Calculated properties

Formula & Space group & Case & Theory & Remark & Result & experiment \\
\hline
antimony sulfide & - & 2D sheet & PBEsol & - & ionisation energy 6.07 eV & - \\
CuAl2S4 & - & Sn-for-Al substitution (4-fold site) in a sheet, on 1 of 8 sublattice sites & PBEsol & - & unit-cell parameter a 3.557 Å; thickness d from the bottommost to the topmost atom 9.519 Å; average of the 4 shortest interatomic distances from the doping site 2.591 Å; relative variation of the area per atom 0.281 % & - \\
trisodium vanadate(100) & I-42m, No. 121 & film thickness 12.5 Å & LDA & doubtful: it includes the strain energy of another functional's geometry & specific surface energy 0.92 J/m2 & - \\
HfWN2 & P-6m2, No. 187 & - & PBE & - & average DOS within approximately ±0.4 eV of the Fermi level 0.304 states/eV per atom & - \\
In2AlP2As & P3m1, No. 156 & Si-for-As substitution, on 1 of 4 sublattice sites & PBEsol & doubtful: the moment doesn't fit the electron count, so bands are partly filled on this k-mesh & total spin moment m_s of the cell 0.554 Bohr magnetons; highest spin magnetic moment among all atomic sites 0.073 Bohr magnetons & - \\
CrMnB8(100) & C2/m, No. 12 & film thickness 10.8 Å & BLYP & doubtful: it includes the strain energy of another functional's geometry & specific surface energy 2.98 J/m2 & - \\
GeSb2SeTe3 & R3m, No. 160 & 2D sheet, number of layers: 2 & rev-vdW-DF2 & doubtful & electron work function 5.93 eV & - \\
InGa5As6(010) & Cm, No. 8 & film thickness 12.2 Å & LDA & - & conduction band minimum below the vacuum level 4.15 eV & - \\
AuPS4(100) & I-4, No. 82 & film thickness 6.6 Å & vdW-DF-cx & - & conduction band minimum below the vacuum level 5.19 eV & - \\
LaTiSi2 & Pmc2_1, No. 26 & Nb-for-Ti substitution, with 12.5% niobium & PBE & - & unit-cell parameter a 3.733 Å; cell length b 6.303 Å; unit cell dimension c 7.221 Å; average of the 6 shortest interatomic distances from the doping site 2.686 Å; ΔV/V (per-atom volumes) -0.045 % & - \\
La3CuGeSe7 & P6_3, No. 173 & - & PBE & - & unit-cell parameter a 10.81 Å; unit cell dimension c 6.210 Å & a = 10.725, c = 6.133 Å (diffraction) \\
BN & F-43m & (110) surface, 5.1 Å film & HSE06@PBE & - & conduction band minimum below the vacuum level 3.35 eV & BN (cubic, F-43m): electron affinity = -0.3 eV \\
Ti3CN2 & I4/mmm & - & PBEsol & - & average DOS within approximately ±0.2 eV of the Fermi level 0.343 states/eV per atom & - \\
zirconium titanate(100) & I-4m2, No. 119 & film thickness 5.8 Å & HSE03 & - & ionisation energy 7.50 eV & - \\
chalcopyrite copper indium diselenide(110) & I-42d, No. 122 & film thickness 6.2 Å & PBE+D3 & - & ionisation energy 5.14 eV & CuInSe2 (I-42d): ionisation energy = 5.65 eV (single crystal, (011) face, photoelectron spectroscopy) \\
Sc2AlN3 & P-3m1, No. 164 & Cd-for-Al substitution, on 1 of 4 sublattice sites & MACE-MPA-0 (machine-learned potential) & - & ΔE_sub 4.91 eV & - \\